Relaxed structures from a DFT study of Mn on Mg's site in MgF2 (P42/mnm)

They can include metastable forms and reference structures, such as a clean host or a free molecule. Learned potentials proposed many of the starting structures, and made any amorphous part.

A periodic cell (F52Mg25Mn, charge +3), relaxed in r2SCAN with forces of up to 0.69 eV/Å left:
78
Lattice="9.2388 0 -3.0447 0 4.6194 -9.1341 4.6194 9.2388 0" pbc="T T T"
F 8.383 5.476 -10.843
Mg 6.826 7.03 -10.659
F 10.184 8.273 -10.677
F 10.175 12.945 -10.679
F 8.391 10.087 -10.634
Mg 11.467 11.479 -10.57
F 6.057 6.003 -9.169
F 10.619 5.988 -9.192
F 7.879 7.762 -9.169
F 12.469 12.49 -9.182
Mn 0.007 4.614 -9.119
Mg 4.651 4.612 -9.141
F 1.256 5.866 -9.141
F 3.182 7.807 -9.143
Mg 9.283 9.155 -9.115
Mg 4.59 9.258 -9.144
F 10.636 10.604 -9.07
F 6.016 10.665 -9.142
F 7.844 12.451 -9.149
Mg 9.24 4.614 -9.002
F 5.478 13.001 -7.793
F 3.684 5.531 -7.658
F 5.524 8.337 -7.654
F 5.533 3.706 -7.602
F 8.304 5.503 -7.57
Mg 6.929 6.932 -7.607
F 10.172 8.287 -7.583
F 8.37 10.078 -7.613
F 3.696 10.185 -7.641
F 12.968 10.186 -7.647
Mg 7.044 11.455 -7.636
Mg 11.549 11.554 -7.58
Mg 2.402 6.986 -7.545
F 3.176 3.252 -6.141
Mg 4.595 4.646 -6.109
F 6.002 6.035 -6.097
F 10.626 5.983 -6.13
F 7.863 7.821 -6.081
Mg 9.267 9.212 -6.07
Mg 4.641 9.267 -6.133
F 6.004 10.691 -6.148
F 7.86 3.164 -6.029
Mg 9.221 4.591 -6.047
F 3.236 7.874 -6.049
F 10.689 10.604 -6.035
Mg 2.314 2.303 -4.599
F 5.492 3.782 -4.565
F 3.691 5.572 -4.595
Mg 2.312 6.929 -4.566
Mg 6.935 6.925 -4.572
Mg 11.458 6.869 -4.633
F 5.561 8.353 -4.613
F 8.329 10.151 -4.576
Mg 6.816 2.406 -4.543
F 0.894 3.67 -4.531
F 10.166 3.671 -4.538
F 8.339 5.519 -4.525
F 10.18 8.328 -4.521
F 8.387 0.85 -4.376
Mg 4.626 9.24 -3.182
F 3.228 3.254 -3.111
Mg 4.58 4.704 -3.063
F 1.392 1.367 -2.994
F 6.021 1.407 -3.031
F 7.848 3.191 -3.038
Mg 9.273 4.6 -3.034
F 5.983 6.098 -3.009
F 10.681 6.05 -3.035
F 3.245 7.871 -2.984
F 7.805 7.856 -3.009
F 12.604 7.992 -3.044
Mg 9.212 9.246 -3.037
Mg 2.399 2.381 -1.61
F 3.688 0.914 -1.5
F 5.472 3.771 -1.545
F 3.678 5.584 -1.501
Mg 7.037 6.829 -1.519
F 5.471 8.387 -1.336

A periodic cell (F52Mg25Mn, charge +3, atomic moments summing to 2 μB), relaxed in r2SCAN:
78
Lattice="9.2388 0 -3.0447 0 4.6194 -9.1341 4.6194 9.2388 0" pbc="T T T"
F 8.379 5.478 -10.814
Mg 6.853 7.007 -10.668
F 10.181 8.295 -10.67
F 10.171 12.949 -10.672
F 8.377 10.105 -10.641
Mg 11.497 11.506 -10.594
F 6.057 6 -9.165
F 10.623 5.999 -9.17
F 7.876 7.774 -9.164
F 12.47 12.48 -9.161
Mn 0.002 4.619 -9.133
Mg 4.643 4.612 -9.142
F 1.293 5.91 -9.136
F 3.188 7.803 -9.14
Mg 4.592 9.25 -9.141
Mg 9.273 9.178 -9.126
F 10.635 10.619 -9.083
F 6.014 10.651 -9.137
F 7.847 12.449 -9.139
Mg 9.237 4.62 -9.044
F 5.485 12.999 -7.77
F 5.539 3.71 -7.601
F 3.693 5.527 -7.643
F 8.31 5.512 -7.58
Mg 6.927 6.93 -7.615
Mg 2.368 6.961 -7.566
F 5.524 8.329 -7.639
F 10.168 8.302 -7.591
F 8.358 10.092 -7.611
F 3.694 10.168 -7.63
F 12.962 10.169 -7.629
Mg 7.01 11.472 -7.635
Mg 11.558 11.557 -7.59
F 3.179 3.242 -6.131
Mg 4.596 4.634 -6.105
Mg 9.233 4.6 -6.058
F 6.007 6.029 -6.092
F 10.63 6 -6.117
F 7.857 7.829 -6.087
F 3.234 7.858 -6.061
Mg 9.268 9.223 -6.074
Mg 4.63 9.258 -6.12
F 5.996 10.684 -6.134
F 7.866 3.173 -6.044
F 10.683 10.616 -6.048
Mg 2.305 2.3 -4.588
F 5.504 3.765 -4.568
F 3.696 5.556 -4.588
Mg 2.312 6.929 -4.567
Mg 6.936 6.927 -4.563
Mg 11.495 6.896 -4.612
F 5.553 8.346 -4.598
F 8.324 10.147 -4.579
Mg 6.853 2.385 -4.543
F 0.9 3.688 -4.548
F 10.168 3.689 -4.549
F 8.338 5.529 -4.539
F 10.171 8.331 -4.536
F 8.378 0.858 -4.406
F 3.227 3.238 -3.095
Mg 4.59 4.679 -3.053
Mg 4.626 9.237 -3.133
F 1.393 1.377 -3.017
F 6.016 1.408 -3.039
F 7.849 3.207 -3.041
Mg 9.27 4.608 -3.037
F 5.987 6.083 -3.014
F 10.674 6.054 -3.038
F 3.241 7.858 -3.008
F 7.806 7.857 -3.013
F 12.57 7.948 -3.04
Mg 9.22 9.245 -3.037
Mg 2.366 2.351 -1.585
F 3.692 0.909 -1.506
F 5.486 3.752 -1.537
F 3.682 5.562 -1.509
Mg 7.01 6.851 -1.51
F 5.484 8.379 -1.361

A periodic cell (F52Mg25Mn, charge +1, atomic moments summing to 3.9 μB), relaxed in r2SCAN with forces of up to 0.11 eV/Å left:
78
Lattice="9.2388 0 -3.0447 0 4.6194 -9.1341 4.6194 9.2388 0" pbc="T T T"
F 8.337 5.522 -10.651
Mg 6.9 6.96 -10.653
F 10.163 8.308 -10.668
F 10.169 12.951 -10.666
F 8.359 10.137 -10.648
Mg 11.521 11.523 -10.605
Mn 0.002 4.619 -9.134
Mg 4.632 4.614 -9.135
Mg 9.239 4.618 -9.075
F 1.309 5.925 -9.137
F 6.025 6.017 -9.141
F 10.635 6.014 -9.147
F 3.182 7.804 -9.138
F 7.845 7.823 -9.141
Mg 4.609 9.234 -9.139
Mg 9.251 9.209 -9.124
F 10.636 10.623 -9.109
F 6.009 10.653 -9.14
F 7.829 12.466 -9.142
F 12.459 12.463 -9.138
F 0.904 3.717 -7.613
F 5.527 3.707 -7.611
F 3.689 5.526 -7.63
F 8.323 5.523 -7.593
Mg 6.928 6.931 -7.606
Mg 2.343 6.95 -7.57
F 5.517 8.326 -7.628
F 10.157 8.314 -7.602
F 8.343 10.129 -7.613
F 3.705 10.165 -7.63
F 12.954 10.161 -7.629
Mg 6.966 11.518 -7.62
Mg 11.545 11.55 -7.595
F 3.209 3.23 -6.107
F 7.845 3.205 -6.07
Mg 4.615 4.627 -6.096
Mg 9.232 4.608 -6.072
F 6.015 6.022 -6.091
F 10.636 6.002 -6.104
F 7.848 7.835 -6.087
F 3.226 7.856 -6.074
Mg 4.631 9.249 -6.106
Mg 9.248 9.23 -6.082
F 10.654 10.628 -6.071
F 6.018 10.652 -6.108
Mg 2.317 2.308 -4.584
Mg 6.896 2.34 -4.558
F 5.52 3.728 -4.565
F 3.706 5.543 -4.576
Mg 2.312 6.929 -4.567
Mg 6.935 6.927 -4.572
Mg 11.52 6.907 -4.608
F 5.54 8.334 -4.585
F 12.959 10.14 -4.565
F 8.335 10.15 -4.566
F 0.908 3.697 -4.55
F 10.159 3.693 -4.548
F 8.346 5.531 -4.55
F 10.174 8.332 -4.547
F 3.227 3.234 -3.07
Mg 4.612 4.648 -3.054
Mg 4.624 9.24 -3.103
F 1.404 1.394 -3.039
F 6.033 1.392 -3.036
F 7.854 3.204 -3.038
Mg 9.254 4.624 -3.039
F 6.018 6.034 -3.037
F 10.68 6.054 -3.039
F 3.228 7.842 -3.031
F 7.838 7.84 -3.037
F 12.553 7.932 -3.041
Mg 9.231 9.243 -3.043
Mg 2.342 2.334 -1.573
F 3.693 0.906 -1.512
F 5.504 3.721 -1.53
F 3.7 5.548 -1.51
Mg 6.963 6.897 -1.526
F 5.526 8.335 -1.527

A periodic cell (F52Mg25Mn, charge -1, atomic moments summing to 4.2 μB), relaxed in r2SCAN:
78
Lattice="9.2388 0 -3.0447 0 4.6194 -9.1341 4.6194 9.2388 0" pbc="T T T"
F 8.331 10.145 -10.652
Mg 6.926 6.924 -10.644
F 10.15 8.332 -10.637
Mg 11.529 11.534 -10.642
F 10.141 12.944 -10.639
F 8.284 5.567 -10.436
Mg 4.604 4.63 -9.132
Mg 9.236 4.619 -9.061
F 5.977 6.045 -9.111
F 10.653 6.031 -9.111
F 1.488 6.091 -9.135
F 3.247 7.865 -9.134
F 7.811 7.872 -9.112
Mg 9.226 9.238 -9.127
Mg 4.63 9.258 -9.142
F 6.031 10.641 -9.137
F 10.623 10.631 -9.123
F 12.441 12.447 -9.111
F 7.844 12.458 -9.132
F 12.944 10.154 -7.659
F 5.524 3.716 -7.619
F 3.715 5.536 -7.591
F 8.326 5.541 -7.561
Mg 2.326 6.946 -7.6
Mg 6.923 6.932 -7.608
F 5.53 8.335 -7.616
F 10.145 8.329 -7.609
F 3.706 10.148 -7.613
F 8.325 10.152 -7.608
Mg 11.538 11.549 -7.607
Mg 6.93 11.557 -7.604
F 0.951 3.673 -7.393
F 3.261 3.199 -6.073
F 7.812 3.25 -6.102
Mg 4.63 4.615 -6.087
Mg 9.236 4.613 -6.066
F 6.022 6.016 -6.087
F 10.635 6.01 -6.094
F 3.228 7.848 -6.084
F 7.841 7.841 -6.091
Mg 4.627 9.245 -6.112
Mg 9.233 9.242 -6.091
F 6.051 10.608 -6.076
F 10.602 10.658 -6.106
F 12.912 10.184 -4.785
Mg 2.325 2.309 -4.571
Mg 6.933 2.301 -4.574
F 5.537 3.706 -4.571
F 10.158 3.709 -4.565
F 3.719 5.529 -4.569
F 8.333 5.523 -4.562
Mg 2.312 6.929 -4.567
Mg 6.94 6.926 -4.57
Mg 11.537 6.911 -4.578
F 5.537 8.316 -4.618
F 10.148 8.322 -4.587
F 8.339 10.141 -4.559
F 0.92 3.704 -4.519
F 1.422 1.41 -3.067
F 3.239 3.226 -3.055
Mg 4.637 4.619 -3.051
F 6.052 5.985 -3.067
F 3.21 7.826 -3.067
F 7.886 7.812 -3.067
Mg 4.627 9.238 -3.117
F 6.019 1.4 -3.046
F 7.831 3.217 -3.042
Mg 9.232 4.599 -3.036
F 10.616 5.993 -3.044
F 12.375 7.766 -3.043
Mg 9.259 9.227 -3.046
F 5.58 8.289 -1.743
F 3.722 0.913 -1.539
Mg 2.334 2.324 -1.536
F 5.532 3.712 -1.526
F 3.713 5.525 -1.541
Mg 6.937 6.933 -1.535
Mn 0.002 -0.001 -0.001

A periodic cell (F52Mg25Mn, atomic moments summing to 4.8 μB), relaxed in r2SCAN with forces of up to 0.14 eV/Å left:
78
Lattice="9.2388 0 -3.0447 0 4.6194 -9.1341 4.6194 9.2388 0" pbc="T T T"
F 8.333 10.132 -10.651
Mg 6.91 6.943 -10.643
F 10.155 8.326 -10.648
Mg 11.521 11.524 -10.641
F 10.139 12.94 -10.646
F 8.296 5.564 -10.54
Mg 4.613 4.626 -9.132
Mg 9.239 4.619 -9.09
F 5.996 6.035 -9.123
F 10.647 6.024 -9.13
F 1.472 6.081 -9.136
F 3.245 7.861 -9.135
F 7.824 7.854 -9.122
Mg 9.241 9.223 -9.127
Mg 4.627 9.26 -9.136
F 10.628 10.627 -9.122
F 6.021 10.659 -9.135
F 7.829 12.465 -9.134
F 12.447 12.456 -9.13
F 5.523 3.71 -7.617
F 3.715 5.536 -7.604
F 8.326 5.532 -7.588
Mg 6.926 6.931 -7.607
Mg 2.338 6.953 -7.599
F 5.536 8.339 -7.618
F 10.15 8.322 -7.607
F 8.333 10.14 -7.613
F 3.707 10.151 -7.609
F 12.952 10.156 -7.633
Mg 6.951 11.537 -7.6
Mg 11.544 11.549 -7.612
F 0.945 3.676 -7.495
F 3.245 3.208 -6.079
F 7.82 3.238 -6.097
Mg 4.623 4.622 -6.09
Mg 9.234 4.612 -6.077
F 6.021 6.019 -6.089
F 10.632 6.007 -6.099
F 3.23 7.85 -6.079
F 7.843 7.838 -6.089
Mg 4.629 9.246 -6.101
Mg 9.24 9.236 -6.088
F 6.044 10.619 -6.081
F 10.618 10.65 -6.099
F 12.918 10.182 -4.684
Mg 2.32 2.308 -4.566
Mg 6.912 2.321 -4.578
F 5.531 3.717 -4.565
F 10.156 3.707 -4.568
F 3.713 5.535 -4.571
F 8.328 5.519 -4.56
Mg 2.312 6.928 -4.567
Mg 6.937 6.926 -4.571
Mg 11.524 6.904 -4.58
F 5.537 8.325 -4.59
F 10.148 8.322 -4.574
F 8.34 10.147 -4.561
F 0.911 3.701 -4.545
F 3.235 3.23 -3.056
Mg 4.622 4.634 -3.05
F 6.039 6.003 -3.056
F 7.867 7.822 -3.055
Mg 4.624 9.238 -3.088
F 1.415 1.401 -3.048
F 6.033 1.392 -3.043
F 7.842 3.199 -3.042
Mg 9.236 4.597 -3.042
F 10.618 5.996 -3.043
F 3.215 7.833 -3.049
F 12.39 7.776 -3.043
Mg 9.25 9.232 -3.046
F 5.567 8.294 -1.638
F 3.725 0.918 -1.532
Mg 2.341 2.333 -1.537
F 5.53 3.726 -1.527
F 3.708 5.531 -1.531
Mg 6.953 6.915 -1.536
Mn 0.001 0 0

A periodic cell (F52Mg25Mn, charge +2, atomic moments summing to 2.9 μB), relaxed in r2SCAN:
78
Lattice="9.2388 0 -3.0447 0 4.6194 -9.1341 4.6194 9.2388 0" pbc="T T T"
F 8.381 5.478 -10.817
Mg 6.847 7.01 -10.663
F 10.179 8.289 -10.674
F 10.169 12.946 -10.676
F 8.381 10.101 -10.637
Mg 11.492 11.5 -10.59
F 6.063 5.998 -9.167
F 10.624 5.995 -9.179
F 7.876 7.773 -9.166
F 12.47 12.482 -9.167
Mg 4.649 4.61 -9.138
F 1.294 5.91 -9.138
F 3.186 7.808 -9.143
Mg 9.28 9.172 -9.12
Mg 4.596 9.251 -9.14
F 10.64 10.613 -9.086
F 6.017 10.657 -9.14
F 7.843 12.453 -9.145
Mg 9.24 4.617 -9.036
F 5.484 12.999 -7.774
F 3.695 5.53 -7.65
F 5.533 3.704 -7.601
F 8.313 5.51 -7.585
Mg 6.929 6.931 -7.605
Mg 2.379 6.967 -7.563
F 5.524 8.333 -7.647
F 10.169 8.297 -7.59
F 8.367 10.094 -7.614
F 3.699 10.174 -7.632
F 12.964 10.176 -7.635
Mg 7.023 11.47 -7.634
Mg 11.549 11.553 -7.588
F 3.174 3.253 -6.134
Mg 4.602 4.644 -6.105
Mg 9.225 4.603 -6.057
F 6.009 6.03 -6.093
F 10.631 5.996 -6.117
F 7.854 7.827 -6.085
F 3.232 7.861 -6.061
Mg 9.26 9.214 -6.073
Mg 4.637 9.254 -6.121
F 6.001 10.688 -6.138
F 7.861 3.17 -6.04
F 10.688 10.605 -6.043
Mg 2.313 2.305 -4.591
F 5.496 3.763 -4.564
F 3.694 5.561 -4.588
Mg 2.312 6.929 -4.567
Mg 6.934 6.926 -4.573
Mg 11.484 6.891 -4.615
F 5.551 8.348 -4.594
F 8.329 10.153 -4.576
Mg 6.839 2.387 -4.543
F 0.898 3.682 -4.544
F 10.164 3.684 -4.546
F 8.34 5.525 -4.531
F 10.168 8.328 -4.528
F 8.379 0.859 -4.406
F 3.222 3.244 -3.092
Mg 4.583 4.685 -3.058
Mg 4.623 9.24 -3.144
F 1.393 1.375 -3.011
F 6.021 1.404 -3.033
F 7.845 3.201 -3.038
Mg 9.267 4.607 -3.038
F 10.677 6.05 -3.035
F 5.987 6.084 -3.012
F 3.24 7.862 -2.999
F 7.8 7.859 -3.011
F 12.57 7.948 -3.041
Mg 9.214 9.247 -3.039
Mg 2.371 2.358 -1.588
F 3.694 0.912 -1.502
F 5.483 3.757 -1.54
F 3.683 5.568 -1.503
Mg 7.016 6.847 -1.515
F 5.483 8.38 -1.363
Mn 0.003 0 -0.001

A periodic cell (F52Mg25Mn, charge -1, atomic moments summing to 4.1 μB), relaxed in r2SCAN with forces of up to 0.13 eV/Å left:
78
Lattice="9.2388 0 -3.0447 0 4.6194 -9.1341 4.6194 9.2388 0" pbc="T T T"
Mg 6.96 6.895 -10.632
F 10.161 8.323 -10.62
F 8.352 10.127 -10.642
Mg 11.55 11.529 -10.629
F 10.162 12.937 -10.631
F 8.327 5.555 -10.471
Mg 4.628 4.615 -9.112
F 6.014 6.015 -9.094
F 10.661 6.018 -9.091
F 1.489 6.088 -9.116
F 3.249 7.854 -9.118
F 7.828 7.854 -9.094
Mg 4.64 9.231 -9.128
Mg 9.239 9.228 -9.108
F 6.072 10.57 -9.113
F 10.642 10.617 -9.109
F 7.924 12.403 -9.114
F 12.427 12.458 -9.087
Mn 4.818 13.676 -9.11
Mg 9.214 4.633 -9.039
F 12.955 10.162 -7.654
F 5.54 3.706 -7.588
F 3.731 5.529 -7.574
Mg 2.33 6.933 -7.582
Mg 6.931 6.925 -7.586
F 5.526 8.302 -7.597
F 10.146 8.304 -7.594
F 3.723 10.133 -7.594
F 8.35 10.137 -7.581
Mg 6.95 11.538 -7.592
Mg 11.541 11.541 -7.589
F 8.335 5.543 -7.53
F 0.953 3.618 -7.272
F 7.822 3.239 -6.082
Mg 4.64 4.602 -6.066
F 6.034 6.003 -6.062
F 10.652 5.99 -6.073
F 3.233 7.836 -6.066
F 7.842 7.837 -6.065
Mg 4.639 9.228 -6.094
Mg 9.251 9.223 -6.068
F 6.085 10.565 -6.056
F 10.631 10.631 -6.085
F 3.284 3.177 -6.048
Mg 9.247 4.601 -6.043
F 12.947 10.181 -4.722
Mg 2.329 2.296 -4.556
F 5.553 3.681 -4.555
Mg 11.564 6.908 -4.563
F 5.528 8.3 -4.593
F 10.152 8.302 -4.559
Mg 6.962 2.275 -4.549
F 0.918 3.693 -4.497
F 10.166 3.696 -4.548
F 3.736 5.515 -4.545
F 8.348 5.52 -4.543
Mg 2.319 6.911 -4.549
Mg 6.944 6.92 -4.543
F 8.359 10.133 -4.538
F 3.182 7.841 -3.067
Mg 4.596 9.254 -3.102
F 1.433 1.387 -3.049
F 6.036 1.383 -3.027
F 3.245 3.211 -3.038
F 7.843 3.211 -3.024
Mg 4.657 4.59 -3.033
Mg 9.249 4.59 -3.021
F 6.087 5.939 -3.05
F 10.64 5.98 -3.031
F 12.412 7.739 -3.028
F 7.882 7.811 -3.038
Mg 9.27 9.218 -3.024
F 5.525 8.19 -1.821
F 3.74 0.907 -1.514
Mg 2.337 2.308 -1.518
F 5.541 3.673 -1.508
F 3.737 5.51 -1.531
Mg 6.949 6.91 -1.504

A periodic cell (F128Mg63Mn, charge +1, atomic moments summing to 3.9 μB), relaxed in r2SCAN:
192
Lattice="-9.2388 -9.2388 0 9.2388 -9.2388 0 0 -9.2388 12.1788" pbc="T T T"
F -1.385 -15.289 0
Mg -0.002 -13.855 0
F -3.222 -12.461 0
F 1.408 -12.474 -0.001
F -6.048 -10.624 0
F -1.401 -10.642 -0.001
F 3.234 -10.647 0
Mg -4.614 -9.242 0
Mg 0 -9.239 0
Mg 4.614 -9.236 0
F -7.93 -7.931 0.001
F 6.048 -7.853 -0.001
F -3.234 -7.83 0
F 1.401 -7.836 0
F -6.056 -6.058 0
F -1.408 -6.004 0
F 3.222 -6.016 0
Mg -4.619 -4.619 0
Mg 0.002 -4.623 -0.001
Mg 4.62 -4.619 0
F -3.183 -3.181 -0.001
F 1.385 -3.189 0
Mn 0 0 0
F -0.902 -17.577 1.536
Mg -2.335 -16.143 1.53
F -3.712 -14.766 1.516
F 0.908 -14.8 1.511
F -5.527 -12.951 1.516
F -0.912 -12.963 1.52
F 3.717 -12.957 1.519
Mg -6.904 -11.573 1.53
Mg -2.31 -11.55 1.52
Mg 2.312 -11.551 1.52
F -3.723 -10.152 1.52
F 0.914 -10.153 1.514
F -8.341 -10.137 1.53
F 5.56 -10.145 1.511
F -5.561 -8.333 1.51
F -0.915 -8.325 1.514
F 3.722 -8.326 1.52
Mg -2.312 -6.926 1.52
Mg 2.31 -6.927 1.52
F -3.718 -5.521 1.519
F 0.912 -5.514 1.52
F -0.908 -3.677 1.511
Mg 2.337 -16.142 1.574
Mg 6.901 -11.575 1.574
F -3.203 -17.085 3.04
F 1.394 -17.084 3.04
F -1.392 -15.275 3.04
Mg -4.619 -13.858 3.047
Mg 0 -13.862 3.047
F -3.222 -12.462 3.036
F 1.406 -12.472 3.034
F -7.848 -12.44 3.038
F -6.036 -10.631 3.038
F -1.4 -10.64 3.034
F 3.233 -10.645 3.034
F 7.845 -10.633 3.04
Mg -4.622 -9.24 3.047
Mg 0 -9.239 3.03
Mg 4.622 -9.237 3.047
F -3.233 -7.833 3.034
F 1.4 -7.838 3.034
F -1.406 -6.005 3.035
F 3.222 -6.016 3.037
Mg 0 -4.615 3.047
Mg -0.002 -18.477 3.118
F 3.223 -15.257 3.071
Mg 4.619 -13.859 3.06
F 6.016 -12.461 3.07
F 0.913 -10.152 4.546
F -0.913 -8.325 4.546
F 0.911 -19.388 4.591
F -0.911 -17.567 4.593
F 3.7 -17.571 4.564
Mg -2.313 -16.165 4.58
Mg 2.308 -16.171 4.594
F -3.707 -14.769 4.56
F 0.908 -14.778 4.564
F 5.529 -14.768 4.572
F -0.91 -12.952 4.562
F -5.531 -12.946 4.559
F 3.71 -12.95 4.572
F 8.332 -12.938 4.564
Mg -6.926 -11.551 4.579
Mg -2.311 -11.55 4.555
Mg 2.312 -11.551 4.559
Mg 6.93 -11.547 4.594
F -3.713 -10.15 4.562
F 5.539 -10.146 4.564
F 3.713 -8.327 4.562
Mg -2.312 -6.927 4.56
Mg 2.311 -6.928 4.555
F 0.911 -5.525 4.562
F 1.4 -21.699 6.095
F -1.398 -19.875 6.102
F 3.221 -19.878 6.096
Mg 0 -18.478 6.125
F -3.222 -17.077 6.096
F 1.397 -17.081 6.103
F -6.019 -15.257 6.078
F -1.4 -15.256 6.096
F 3.22 -15.258 6.101
Mg -4.619 -13.857 6.082
Mg 0 -13.858 6.089
Mg 4.619 -13.859 6.096
F -3.22 -12.458 6.077
F 1.4 -12.46 6.082
F 6.019 -12.459 6.101
F -1.397 -10.636 6.076
F 3.222 -10.639 6.082
Mg -4.619 -9.239 6.089
Mg 0 -9.239 6.053
Mg 4.619 -9.239 6.089
F -3.221 -7.839 6.083
F 1.398 -7.841 6.076
F -1.4 -6.018 6.083
Mg 0 -4.619 6.089
F -0.911 -22.192 7.616
Mg -2.31 -20.789 7.623
Mg 2.312 -20.789 7.618
F -3.713 -19.389 7.616
F 0.913 -19.391 7.632
F -5.539 -17.571 7.614
F -0.913 -17.565 7.633
F 3.713 -17.567 7.616
Mg -6.93 -16.169 7.584
Mg -2.312 -16.166 7.619
Mg 2.311 -16.166 7.623
Mg 6.926 -16.165 7.599
F -8.332 -14.778 7.614
F -3.71 -14.767 7.607
F 0.91 -14.765 7.616
F 5.531 -14.771 7.62
F -5.529 -12.949 7.606
F -0.907 -12.938 7.614
F 3.707 -12.947 7.619
Mg 2.313 -11.552 7.598
Mg -2.308 -11.546 7.584
F -3.7 -10.145 7.615
F 0.911 -10.15 7.585
F -0.911 -8.328 7.588
Mg 0 -23.102 9.132
F -3.222 -21.7 9.142
F 1.406 -21.711 9.144
F -1.4 -19.879 9.144
F 3.233 -19.884 9.144
Mg -4.622 -18.479 9.132
Mg 0 -18.478 9.149
Mg 4.622 -18.477 9.131
F -7.845 -17.083 9.139
F -3.233 -17.072 9.144
F 1.4 -17.077 9.144
F 6.037 -17.086 9.14
F -6.016 -15.255 9.108
F 3.222 -15.255 9.143
F 7.848 -15.277 9.14
F -1.406 -15.245 9.144
Mg -4.619 -13.857 9.119
Mg 0 -13.854 9.132
Mg 4.619 -13.858 9.131
F -3.223 -12.459 9.108
F 1.392 -12.442 9.139
F -1.394 -10.632 9.138
F 3.203 -10.632 9.139
Mg 0.002 -9.24 9.06
F 8.341 -17.579 10.649
Mg -6.901 -16.141 10.604
Mg 6.904 -16.143 10.649
Mg -2.337 -11.575 10.605
Mg 2.335 -11.573 10.648
F 0.902 -10.139 10.642
F 0.908 -24.039 10.668
F -0.912 -22.202 10.659
F 3.718 -22.195 10.66
Mg -2.31 -20.79 10.658
Mg 2.312 -20.79 10.658
F -3.722 -19.391 10.658
F 0.914 -19.391 10.665
F 5.561 -19.384 10.668
F -5.56 -17.572 10.668
F -0.914 -17.563 10.665
F 3.723 -17.564 10.658
Mg -2.312 -16.166 10.659
Mg 2.31 -16.166 10.658
F -3.717 -14.759 10.659
F 0.912 -14.754 10.658
F 5.527 -14.765 10.662
F 3.712 -12.951 10.662
F -0.908 -12.916 10.668
F -1.309 -10.546 12.177
